Simulation summary

When Th2PtAg2Hg in P-6m2 is calculated with r²SCAN, the V/N is 23.0 Å^3/atom.
We ran r2SCAN+rVV10 on BaS2 in C2/c and found that its magnetic moment per atom is 0.00 Bohr magnetons per atom.
We ran HSE on LiZr3O5N in P3m1 and found that its V/N is 11.4 Å^3/atom.
We ran r²SCAN on MoH2 in Fm-3m and found that its calculated density is 7.64 g/cc, its E_hull (compound itself excluded from the hull) is 76 meV per atom and its DOS at E_F is 0.39 per eV per atom.
When RbPo2 in I4/mmm is calculated with r2SCAN+rVV10, the V/N is 43.9 Å^3/atom.
When RbTlP2Se6 in Imm2 is calculated with r2SCAN+rVV10, the formation energy per atom is -0.44 eV/atom.
When ScSiH in Cmcm is calculated with r²SCAN, the r2SCAN plasma frequency is 3.54 eV, the ρ(300 K) for 8 nm × 8 nm wire from r2SCAN is 33.9 uOhm cm, the Ziman resistivity ρ_e-ph at T = 77 K (r²SCAN) is 1.89 uOhm cm, the phonon-limited temperature coefficient of resistivity α (r2SCAN, 300 K) is 0.454 % per K, the r2SCAN Drude scattering time τ at room temperature is 20.2 fs and the ratio of the largest to the smallest principal resistivity is 2.06.
When Sc3AlCl3 in Pm-3m is calculated with r²SCAN, the electrical resistivity at 300 K is 28.5 uOhm cm.
When TcBe2 in P63/mmc is calculated with PBEsol with the coupling to phonons, the Sommerfeld coefficient is 4.19 mJ/(mol K²).
When SrAu3Be in P4mm is calculated with GGA-PBEsol, the logarithmic average phonon frequency ω_log is 6.0 meV, the intrinsic London penetration depth is 43 nm, the intrinsic coherence length ξ_0 is 1124 nm, the superconducting gap anisotropy on the Fermi surface is 123 % and the product λ⟨ω²⟩ of EPC constant and mean square phonon frequency is 159 meV².
We ran Boltzmann equation in PET-MAD, on a structure that the potential relaxed and DFT didn't on scheelite-type PbWO4 (temperature: 300) and found that its mean phonon thermal conductivity κ_ph at room temperature from the Peierls-Boltzmann equation with a learned interatomic potential is 1.35 W/(m K), its highest principal lattice thermal conductivity at room temperature from the Peierls–Boltzmann equation with a machine-learned force field is 1.40 W/(m K), its smallest principal value of the MLIP-based BTE lattice thermal conductivity tensor at room temperature is 1.24 W/(m K), its max-to-min anisotropy ratio of the phonon thermal conductivity at room temperature from BTE calculations with a machine-learned force field is 1.12, its directionally averaged lattice thermal conductivity κ_L of the isotopically pure crystal at room temperature from the phonon BTE with an ML potential is 1.35 W/(m K) and its phonon ⟨Γ/ω⟩ at room temperature (MLIP, BTE) is 5.2 %.
When TlPdPS4 in I4/mcm is calculated with r2SCAN, of the electrons alone, at long wavelengths, the double refraction is 0.513 and the n is 2.366.
We ran r²SCAN on Na6SnSb in P-3m1 and found that its rms electron velocity at the Fermi level is 3.49 10⁵ m/s and its intermediate-to-minimum plasma frequency ratio is 6.4.
When SnF3 in R-3 is calculated with r²SCAN (remark: with a line 88% as strong at 153 cm⁻¹), the Raman shift of the strongest line from 120 to 400 cm⁻¹ is 239 1/cm.
We ran r2SCAN, of the electrons alone, at long wavelengths on NbP5O15 in P1 and found that its n is 1.694 and its double refraction is 0.065.
We ran r²SCAN on CaHgIn6 in Fm-3m and found that its integrated solar absorptance A_sol of an optically flat surface is 14 %, its plasmonic FOM (−Re ε/Im ε) at 532 nm is 2.32, its R(532 nm) is 85 %, its visible light transmittance of a film 10 nm thick is 20 % and its reflectance contrast between polarisations at 532 nm is 0 points.
We ran r2SCAN+rVV10 on cubic BaPbO3 in Pm-3m and found that its formation energy per atom is -1.97 eV/atom.
When TiIrGa in F-43m is calculated with r²SCAN, the magnetic moment per atom is 0.43 Bohr magnetons per atom.
We ran r2SCAN+rVV10 on zinc-blende LiI and found that its calculated density is 3.46 g/cc, its E_hull (compound itself excluded from the hull) is -936 meV per atom and its energy of cohesion is 2.90 eV/atom. In experiments on LiI (Fm-3m), the cohesive energy is 128 kcal/mol (six-coordinate structure). In experiments on LiI (NaCl structure, Fm-3m), the density is 4.061 g/cm³ (298 K, X-ray density, X-ray diffraction).
When Hf2InC MAX phase is calculated with r²SCAN, the signed spin polarisation of the current (majority +, minority −) is 0.0 %, the smallest principal plasma frequency is 2.07 eV, the maximum directional plasma frequency ω_p,max is 4.94 eV, the electron mean free path–resistivity product λρ_0 is 20.3 10⁻¹⁶ Ω m², the resistivity times electron mean free path along the axis where the product is smallest is 15.1 10⁻¹⁶ Ω m² and the resistivity–mean free path product along the least favorable axis is 67.7 10⁻¹⁶ Ω m².
We ran HSE06+D3 on Hg3AsSe4I in P63mc and found that its computed E_g (direct) is 2.14 eV, its computed E_g (with SOC) is 1.93 eV, its calculated density is 7.53 g/cc and its E_hull (compound itself excluded from the hull) is -13 meV per atom. In the lab, it shows an optical gap of 2.13 eV (taken as an indirect gap, at an unstated temperature, from a Tauc plot of absorption, on a single crystal).
When ScV3O9 in R32 is calculated with r²SCAN, the clamped-ion dielectric permittivity ε(∞) is 3.54, the lowest optical phonon frequency is 36 1/cm, the highest zone-centre vibrational frequency including the LO shift is 1017 1/cm and the width of the negative-permittivity region between 770 and 1250 cm⁻¹ is 123 1/cm.
When Tl3OCl in P63/mmc is calculated with DD-r2SCANH with spin-orbit coupling, the computed E_g is 2.39 eV.
When MgAlSiN3 in Cc is calculated with PBEsol, for one domain at 0 K, the magnitude of d_33 along [001] is 8.5 pC/N.